| Crystal | Space group | Case | lab value | Method | Result |
|---|---|---|---|---|---|
| CsCl2 | #12 | - | - | GW (G0W0 from r²SCAN) | calculated smallest direct gap 4.903 eV |
| Al7N2P5 | #160 | - | - | OFR2 | calculated smallest direct gap 0.338 eV |
| Rb2AuH5 | #107 | keeping the Cs2AuH5 lattice | - | HSE06 | calculated smallest direct gap 2.635 eV |
| potassium sodium hexafluorosilicate | #149 | - | - | HSE06 | calculated smallest direct gap 9.154 eV |
| Pb2AlNbO6 | #123 | - | - | PBE0 | calculated smallest direct gap 2.486 eV |
| MgAg2SnSe4 | I-42m | +1% biaxial strain in the (100) plane, other dimensions held | - | HSEsol | calculated smallest direct gap 0.951 eV; energy relative to the unstrained cell 1.789 meV/atom; mean in-plane stress, positive in tension 1.056 GPa |
| Mg3Cd3SeTe5 | #156 | - | - | PBEsol+D3 | calculated smallest direct gap 1.442 eV |
| Mg2Cd2ZnTe5 | R3m | +1.12% shear strain between [0001] and [1-100] | - | HSE06 | calculated smallest direct gap 2.037 eV |
| ordered NaBeAs0.25P0.75 | #107 | P = 6 GPa | - | HSE06 | calculated smallest direct gap 2.258 eV |
| ordered Cd0.8Zn0.2S0.2Te0.8 | #160 | -1.5% isotropic strain within the (11-20) plane | - | SCAN+rVV10 | calculated smallest direct gap 0.578 eV |
| ordered Mg0.5Cd0.5O | #59 | keeping the MgZnO2 lattice | - | HSE06 | calculated smallest direct gap 4.221 eV |
| BeCd3SeTe3 | #8 | - | - | DD-PBE0 | calculated smallest direct gap 1.600 eV |
| alpha-PbO2-type germanium oxide | #60 | shear strain of +3% between the [010] and [100] directions | unstrained GeO2 (rutile, P42/mnm): band gap 4.68 eV (10 K, optical absorption) | r²SCAN+D3(BJ)-ATM | calculated smallest direct gap 2.870 eV |
| AlB2P2As | #119 | -1.5% isotropic strain within the (100) plane | - | r²SCAN+D4 | calculated smallest direct gap 0.675 eV |
| Cs2GeCl5Br | #107 | ε = +1.6% along [110], all other strain components zero | - | HSE06 | calculated smallest direct gap 3.238 eV |
| HP1-silicon disulfide | #14 | +2.4% [010] uniaxial strain | - | HSE06+D3 | calculated smallest direct gap 4.602 eV |
| Al2ZrO5 | #63 | - | - | optB88-vdW | calculated smallest direct gap 4.959 eV |
| InGa4P5 | I-4m2 | - | - | r²SCAN+D4 | calculated smallest direct gap 1.726 eV |
| In3AlS6 | Cm | at 4 GPa | - | rVV10 | calculated smallest direct gap 0.769 eV |
| KTlPb2Cl6 | #146 | +1% isotropic strain within the (10-10) plane | - | LDA | calculated smallest direct gap 3.257 eV |
| AlClBrI | #11 | - | - | HSE06+D3 | calculated smallest direct gap 4.767 eV |
| ordered PbSe0.5Te0.5 | #129 | +1.6% isotropic strain within the (001) plane | unstrained PbSe0.5Te0.5 (alloy, Fm-3m): band gap 0.3 eV (300 K, optical gap) | r²SCAN | calculated smallest direct gap 0.794 eV |
| ordered Sc0.25Ga0.25Al0.5N | #65 | +1.2% [100] uniaxial strain | - | PBE0 | calculated smallest direct gap 4.256 eV |
| Cs2NaInH6 | #225 | - | - | TPSSh | calculated smallest direct gap 2.704 eV |
| SnAs4Se7 | #164 | - | - | r²SCAN+rVV10 | calculated smallest direct gap 0.444 eV |
| Sn2HfSiO8 | #35 | - | - | HSE06 | calculated smallest direct gap 3.886 eV |
| ordered Al0.5In0.25Ga0.25As0.25Sb0.75 | #38 | - | - | HISS+SOC | calculated smallest direct gap 0.149 eV |
| ordered ZrS1.75Te0.25 | #160 | keeping the Sn4S7Te lattice | - | HISS | calculated smallest direct gap 1.018 eV |
| ordered Lu2S2Te0.5Se0.5 | #12 | keeping the Y4S4TeSe lattice | - | r²SCAN | calculated smallest direct gap 2.499 eV |
| B-vanadia | #15 | shear strain of +1.5% between the [001] and [010] directions | unstrained V2O5 (Pmmn): smallest direct gap 2.3 eV (powder, diffuse reflectance) | HSE06 | calculated smallest direct gap 2.833 eV |
| PbCaS2 | #166 | - | - | r²SCAN+rVV10+SOC | calculated smallest direct gap 1.652 eV |
| zircon-type lutetium orthophosphate | #141 | - | band gap 8.27 eV (approximate) | BEEF-vdW | calculated smallest direct gap 5.997 eV |